Simulation summary

- GeYInSe4 (I-4m2): MACE-MPA-0 (machine-learned potential) formation energy -0.81 eV/atom
- orthorhombic tridymite (SiO2) (#20), [100] axis strained uniaxially by -0.75%: PBE+D3(BJ) volume 14.5 Å³/atom [experiment: unstrained SiO2 (C2221): volume = 15.08 Å³/atom (diffraction)]
- L12 La3In: r²SCAN volume 32.7 Å³/atom [experiment: volume = 32.88 Å³/atom (diffraction)]
- MgZnSi2N4 (P21), -3% uniaxial strain along [001]: HSE06@PBE calculated band gap 5.11 eV
- TiInN2 (P4/mmm): PBEsol elastic Debye temperature 575.8 K
- CoNi2TeO6 (#146): PBE lattice constant a 5.160 Å, lattice constant c 13.99 Å, density 6.177 g/cm³, mean distance to the nearest neighbour 2.010 Å, shortest distance from Ni to its first shell of neighbours 2.034 Å, longest distance from Ni to its first shell of neighbours 2.132 Å
- Zn2As2O7 (#12), [010] axis strained uniaxially by -1%: r²SCAN lattice constant a 6.671 Å, lattice constant b 8.397 Å, lattice constant c 4.826 Å, density 4.977 g/cm³, mean distance to the nearest neighbour 1.748 Å, shortest distance from O to its first shell of neighbours 1.683 Å
- Sc2Ge3Te6 (R3m), +2% biaxial strain in the (0001) plane: LDA volume 27.4 Å³/atom